MoFe3Al6Si2 (P4/mmm) | r²SCAN | bulk modulus B 141 GPa
cubic Mo(N3)3 (Pm-3m) | GGA-PBEsol | bulk modulus B 68 GPa
orthorhombic CoPd5Si3 (Amm2) | GGA-PBEsol | bulk modulus B 203 GPa
beta-molybdenum disilicide (P6_222) | r²SCAN | bulk modulus B 222 GPa; vs observed: MoSi2 (tetragonal, I4/mmm): bulk modulus 191.8 GPa (about 95% dense, 5.991 g/cc)
tetragonal titanium dioxide (P4_2/nmc) | r²SCAN | bulk modulus B 109 GPa; vs observed: TiO2 (P42/mnm): bulk modulus 213 GPa (Hill average of measured elastic constants)
monoclinic CsAgFeCrV2O9 (P2_1/m) | r²SCAN | bulk modulus B 52 GPa
monoclinic Zr4PtSi4 (P2_1/c) | r²SCAN | bulk modulus B 149 GPa
orthorhombic Cs2MgTe2 (Ibam) | r2SCAN+rVV10 | bulk modulus B 17 GPa